Calculated properties

Formula, Space group, expt., Method, Result
BaCuSF, P4/nmm, "band gap = 3.2 eV (P4/nmm, 298 K, bulk, undoped)", r2SCAN, computed direct gap E_g^dir 1.86 eV
CsCuTiSe₃, Cmc2₁, -, HSE06, computed direct gap E_g^dir 1.25 eV
RbLuO₂, R-3m, -, HSE06, computed direct gap E_g^dir 5.16 eV
RbNF₆, R-3, -, HSE06, computed direct gap E_g^dir 4.69 eV
BaAl₂Te₄, I422, -, HSE06, computed direct gap E_g^dir 2.46 eV; computed band-gap energy (incl. SOC) 2.00 eV
PbPo, Fm-3m, -, HSE06, computed direct gap E_g^dir 0.65 eV
BPS₄, I222, "BPS4 (alloy, Ibam): band gap = 3.3 eV (UV-vis-NIR spectroscopy)", HSE06, computed direct gap E_g^dir 3.50 eV
Na₃AlP₂, Ibam, -, HSE06, computed direct gap E_g^dir 2.41 eV
Mg2Os(CN)6, P-31m, -, r²SCAN+rVV10, computed direct gap E_g^dir 4.16 eV
LiSr₂TcH₆, Fm-3m, -, HSE06, computed direct gap E_g^dir 3.02 eV
Ba₂CaSb₂, P-3m1, -, HSE06, computed direct gap E_g^dir 1.00 eV
CsSnCl₃, P6₃/mmc, "CsSnCl3 (cubic perovskite, Pm-3m): band gap = 2.83 eV (powder, 300 K, UV-visible diffuse reflectance)", HSE06, computed direct gap E_g^dir 3.69 eV
Ruddlesden–Popper K₂SrTa₂O₇, -, "band gap = 3.8 eV (powder, diffuse reflectance)", HSE06, computed direct gap E_g^dir 4.10 eV; computed band-gap energy (incl. SOC) 3.61 eV
Tl₂SnBr₂F₄, C2/m, -, HSE06, computed direct gap E_g^dir 4.60 eV
BaMg2F6, Fm-3m, -, HSE06, computed direct gap E_g^dir 9.72 eV
NaAgBi₂S₄, C2, -, HSE06, computed direct gap E_g^dir 2.02 eV
PtUO₄, Immm, -, HSE06, computed direct gap E_g^dir 2.05 eV
α-PbO2-type SnO2, Pbcn, "SnO2 (Pbcn): band gap = 3.74 eV (film, optical transmission)", HSE06, computed direct gap E_g^dir 3.21 eV
Tl2MgHfS4, I-42m, -, HSE06, computed direct gap E_g^dir 2.10 eV
CsGaCl₄, Pnma, -, HSE06, computed direct gap E_g^dir 6.14 eV
CsGaO₂, P-62c, -, r2SCAN, computed direct gap E_g^dir 2.94 eV
KBiHgSe₃, Cmcm, -, HSE06, computed direct gap E_g^dir 1.83 eV
Cs₂SBr₄, P4/mmm, -, HSE06, computed direct gap E_g^dir 2.83 eV
Sc₃O₃(OH)₂F, Pmn2₁, -, r2SCAN, computed direct gap E_g^dir 5.22 eV